Calculated properties

[HSE06] CaZnAl in F-43m: computed band gap = 0.00 eV
[LDA] Lu2IrNi3 in R-3m: computed band gap = 0.00 eV
[sX-LDA] Ba2AgSb in R3m: computed band gap = 0.65 eV
[TM] PdIn in Pm-3m, +2% biaxial strain in the (111) plane: computed band gap = 0.00 eV; vs experimental value: unstrained PdIn (B2, Pm-3m): band gap 0 eV (a metal, no gap)
[LDA] Si3Ge2Sn in I-4m2, at 1 GPa (remark: doubtful: the gap is so narrow that the bands may be crossed or inverted): computed band gap = 0.11 eV
[DD-RSH-CAM+SOC] InAl4P4As in R3m, +2% uniaxial strain along [1-100], other dimensions held: computed band gap = 1.99 eV
[HSE06] In3Al2P3As2 in Imm2, on the lattice of In3Ga2P3As2: computed band gap = 1.79 eV
[PBEsol] Sb4AlNAs4 in I-4, +1% uniaxial strain along [110]: computed band gap = 0.00 eV
[HSE06] AlB4N5 in I-4, +4.5% biaxial strain in the (001) plane, other dimensions held: computed band gap = 4.93 eV
[HSEsol] In4LaY in F-43m: computed band gap = 0.00 eV
[rev-vdW-DF2] YZrPSe in R3m: computed band gap = 0.00 eV
[revTPSS] Sr2CaMoO6 in C2/m: computed band gap = 2.44 eV; vs experimental value: Sr2CaMoO6 (P21/c): optical gap 2.7 eV (at room temperature, from the onset of optical absorption)
[mBEEF] Ca6HfSe2S6 in Fm-3m: computed band gap = 2.99 eV
[PBEsol] HfZn2Si in P4/mmm: computed band gap = 0.00 eV
[optB86b-vdW] NbAs2 in C2/m: computed band gap = 0.00 eV; vs experimental value: band gap 0 eV (a metal, no gap)
[r²SCAN0] Ga6PAs5 in P-4m2: computed band gap = 2.46 eV